According to PBEsol, Ag₂CaI₄ (C2/m) has a Voigt–Reuss–Hill shear modulus of 5.04 GPa, an E_Hill of 13.63 GPa, a polycrystalline Poisson's ratio ν (Hill average) of 0.351, a longitudinal wave velocity of the polycrystalline aggregate of 2.077 km s⁻¹ and a transverse acoustic velocity vT in polycrystalline form of 0.996 km s⁻¹.
At the r2SCAN+D3(BJ) level, phenanthrene (C₁₄H₁₀) (at 2 GPa) shows a volume of 8.4 A^3/atom. When C14H10 (P21) at ambient pressure is measured, the volume is 10.09 Å³/atom (diffraction).
According to r²SCAN, CsScH₂P₂O₈ (P2₁/c) (+4.5% uniaxial strain along [100]) has a volume of 13.2 A^3/atom. Experimentally, unstrained CsScH2P2O8 (P21/c) has a volume of 12.88 Å³/atom (295 K, diffraction).
According to PET-OMat-S (machine-learned potential), Rb₂CaBr₄ (I4/mmm) has a bulk elastic modulus of 15 GPa.
At the DD-r2SCANH level, Rb₅AgO₂Se (P4/mmm) (on the lattice of Rb5AgO2Te) shows a computed minimum vertical band gap of 3.613 eV.
According to r²SCAN, Cu₂Nb₂O₇ (C2/m) has a net spin moment of 0.18 μB/atom.
According to rev-vdW-DF2, HfZrTaS₆ (P3m1) (at 2 GPa) has a volume of 20.1 A^3/atom.
At the r²SCAN level, Rb₃RhO₄ (I4/mmm) (-2% uniaxial strain along [100]) shows a volume of 19.5 A^3/atom.
According to r²SCAN, Co₄Al₃Ge (Pmmm) (-2% uniaxial strain along [001]) has a net spin moment of 0.22 μB/atom.
According to GAM, B₂Al₂P₃Sb (Cm) has an E_f of 0.21 eV atom⁻¹.
At the PBEsol level, calcium thioaluminate (I422) (+0.8% uniaxial strain along [100]) shows a strain-induced change in total energy of 0.158 meV per atom and a σ_uniaxial (tensile > 0) of 0.333 GPa.
At the PBEsol level, LaYTi₂O₆ (P4/mmm) (on the lattice of LaYSc2O6) shows a computed band gap Eg of 0.00 eV.
At the PBEsol+DMFT level, MnFe₄Co₂Pd (I4/mmm) shows a maximum dynamically screened moment of a d shell in the paramagnetic state of 2.904 μB and a highest instantaneous on-site magnetic moment of the d electrons of 3.260 μB.
According to rSCAN, FePbGe (P4₂/mcm) (remark: doubtful: it includes the strain energy of another functional's geometry) has a total energy with respect to the Ima2-ordered phase of 4.428 meV per atom.
According to PET-OMAD-S (machine-learned potential), Nb₄Au (Fmmm) (+1.2% uniaxial strain along [001]) has a strain-induced change in total energy of 0.863 meV per atom and a σ_uniaxial (tensile > 0) of 1.333 GPa.
At the PET-OMat-S (machine-learned potential) level, KHg4Bi3 (P4/mmm) (-4.5% biaxial strain in the (001) plane, other dimensions held) shows a strain-induced change in total energy of 33.80 meV per atom and a mean in-plane stress σ∥ (positive = tensile) of -4.038 GPa.
At the LDA level, SnV₃S₅Te₃ (P3m1) (remark: doubtful: it includes the strain energy of another functional's geometry) shows an E_f of -0.67 eV atom⁻¹.
According to mBJ, CH₃N₃O₂Se (P1̄) (at 8 GPa) has a computed band gap Eg of 4.53 eV.
At the TASK level, Ga₄AlB₃P₈ (Pmm2) shows a hole effective mass mh* harmonically averaged over directions of 0.265 m0.
At the r²SCAN level, V₂CSb (P6₃/mmc) shows a volume of 13.6 A^3/atom.
According to PET-MAD-S 1.6+D3(BJ) (machine-learned potential), alpha-nitrogen (Pa3̄) (started as P213) has a structural energy difference relative to the R3̄c form of 0.70 meV per atom.
At the PBEsol level, Ti₄FeRh (P4/mmm) shows an E_f of -0.45 eV atom⁻¹.
At the PET-MAD-S 1.6 (machine-learned potential) level, wurtzite zinc polonide (+2% biaxial strain in the (0001) plane) shows a strain-induced change in total energy of 6.580 meV per atom and a mean in-plane stress σ∥ (positive = tensile) of 1.603 GPa.
According to HSE06, rhombohedral double perovskite Ba₂BiSbO₆ (-0.5% biaxial strain in the (0001) plane) has a computed band gap Eg of 2.92 eV.